DFT results

DFT-PBE gives RhSi (P21/c) (-0.5% biaxial strain in the (100) plane) (remark: doubtful) a mean density of states in a window of roughly ±0.2 eV centred on E$_{F}$ of 0.090 states/eV per atom.

DFT (LDA) gives Hf$_{2}$Ta$_{3}$C$_{5}$ (C2/m) (-3% [010] uniaxial strain, lateral dimensions fixed) a mean density of states in a window of roughly ±0.2 eV centred on E$_{F}$ of 0.273 states/eV per atom.

DFT-PBEsol gives W$_{4}$BSe (I-4m2) (keeping the W$_{4}$BS lattice) a mean density of states in a window of roughly ±0.2 eV centred on E$_{F}$ of 0.778 states/eV per atom.

DFT-PBEsol gives CrTaS4 (Cmmm) (+1.5% uniaxial strain along [010], other dimensions held) a mean density of states in a window of roughly ±0.2 eV centred on E$_{F}$ of 0.404 states/eV per atom, a degree of spin polarisation around E$_{F}$ of 46.09 %, a largest single-site spin moment (m$_{max}$) of 2.439 μB, a strain energy per atom of 2.406 meV/atom and an axial stress under uniaxial loading (tensile positive) of 2.895 GPa.

optB88-vdW predicts that AuC$_{6}$ (P6/mmm) (at 12 GPa) has a mean density of states in a window of roughly ±0.2 eV centred on E$_{F}$ of 0.130 states/eV per atom.

DFT-PBEsol predicts that Ru$_{3}$Si (Fm-3m) (keeping the Fe$_{3}$Si lattice) (remark: doubtful) has a mean density of states in a window of roughly ±0.2 eV centred on E$_{F}$ of 1.284 states/eV per atom.

LDA (VWN) gives NiCoSi$_{2}$ (P4/mmm) (keeping the RuCoSi$_{2}$ lattice) a mean density of states in a window of roughly ±0.2 eV centred on E$_{F}$ of 0.617 states/eV per atom and a mean Fermi speed of 3.958 10⁵ m/s.

DFT-PBEsol gives Hf$_{2}$AgCd (P4mm) (-1.5% isotropic strain within the (001) plane) a mean density of states in a window of roughly ±0.2 eV centred on E$_{F}$ of 0.443 states/eV per atom, a mean Fermi speed of 4.941 10⁵ m/s, a strain energy per atom of 3.403 meV/atom and an average in-plane stress (σ$_{xx}$ + σ$_{yy}$)/2 (tensile > 0) of -1.405 GPa.

DFT (LDA) predicts that Mo$_{2}$NbGe$_{6}$ (C222) has a mean density of states in a window of roughly ±0.2 eV centred on E$_{F}$ of 0.383 states/eV per atom.

WC predicts that LaFeZn$_{2}$ (P4/mmm) (remark: not the ground state; doubtful) has a mean density of states in a window of roughly ±0.2 eV centred on E$_{F}$ of 1.155 states/eV per atom.

r2SCAN+rVV10 gives WPtS$_{3}$Te (P3m1) a mean density of states in a window of roughly ±0.2 eV centred on E$_{F}$ of 0.484 states/eV per atom.

DFT-r2SCAN gives bismuth ferrite (R3c) (spin-restricted) a mean density of states in a window of roughly ±0.2 eV centred on E$_{F}$ of 0.832 states/eV per atom.

PBE+rVV10L gives trigonal HfTaS2Se2 (P3m1) a mean density of states in a window of roughly ±0.2 eV centred on E$_{F}$ of 0.378 states/eV per atom.

rev-vdW-DF2 gives In2NP (P-6m2) (remark: doubtful) a mean density of states in a window of roughly ±0.2 eV centred on E$_{F}$ of 0.204 states/eV per atom.

DFT-PBE predicts that ordered Sb$_{0.5}$As$_{1.5}$Ga (Imm2) has a mean density of states in a window of roughly ±0.2 eV centred on E$_{F}$ of 0.198 states/eV per atom.

DFT-PBEsol predicts that MnFeNi$_{6}$ (P4/mmm) (+3.6% [001] uniaxial strain) has a mean density of states in a window of roughly ±0.2 eV centred on E$_{F}$ of 0.743 states/eV per atom, a degree of spin polarisation around E$_{F}$ of -44.12 % and a largest single-site spin moment (m$_{max}$) of 3.234 μB.

DFT-PBE gives manganese aluminum boride MAB phase (-1.6% [100] uniaxial strain) a mean density of states in a window of roughly ±0.2 eV centred on E$_{F}$ of 0.489 states/eV per atom, a degree of spin polarisation around E$_{F}$ of 39.61 %, a largest single-site spin moment (m$_{max}$) of 0.430 μB, a strain energy per atom of 2.465 meV/atom and an axial stress under uniaxial loading (tensile positive) of -5.446 GPa. As measured, unstrained Mn2AlB2 (Cmmm) has an ordered moment of 0.71 μB (for Mn, at 1.6 K, by neutron diffraction).

DFT-PBE gives WNiAl$_{2}$ (Fm-3m) a mean density of states in a window of roughly ±0.2 eV centred on E$_{F}$ of 0.826 states/eV per atom, a mean Fermi speed of 3.904 10⁵ m/s, a ħω_p (directional average) of 5.556 eV and a bulk resistivity × MFP, directional mean of 7.382 10⁻¹⁶ Ω m².

revTPSS gives Ru3Co5 (Pmm2) a mean density of states in a window of roughly ±0.2 eV centred on E$_{F}$ of 1.118 states/eV per atom, a degree of spin polarisation around E$_{F}$ of -12.34 % and a largest single-site spin moment (m$_{max}$) of 1.686 μB.

rVV10 gives SnMoTe4 (P3m1) a mean density of states in a window of roughly ±0.2 eV centred on E$_{F}$ of 0.656 states/eV per atom.

DFT (LDA) gives rhombohedral nickel subsulfide (+3.6% biaxial strain parallel to (11-20), zero out-of-plane strain) a mean density of states in a window of roughly ±0.2 eV centred on E$_{F}$ of 0.409 states/eV per atom, a strain energy per atom of 34.63 meV/atom and an average in-plane stress (σ$_{xx}$ + σ$_{yy}$)/2 (tensile > 0) of 11.32 GPa.

PBE+D3(BJ) predicts that NbWS2Se2 (P-6m2) (+2% biaxial strain in the (0001) plane) has a mean density of states in a window of roughly ±0.2 eV centred on E$_{F}$ of 0.514 states/eV per atom, a strain energy per atom of 10.72 meV/atom and an average in-plane stress (σ$_{xx}$ + σ$_{yy}$)/2 (tensile > 0) of 4.440 GPa.

DFT-PBE predicts that RuRhCo$_{2}$ (Cm) has a mean density of states in a window of roughly ±0.2 eV centred on E$_{F}$ of 1.300 states/eV per atom, a mean Fermi speed of 2.717 10⁵ m/s, a degree of spin polarisation around E$_{F}$ of -0.13 % and a largest single-site spin moment (m$_{max}$) of 1.434 μB.

DFT-PBE gives Cr$_{2}$CoAl (F-43m) (remark: doubtful) a mean density of states in a window of roughly ±0.2 eV centred on E$_{F}$ of 0.837 states/eV per atom and a mean Fermi speed of 1.633 10⁵ m/s.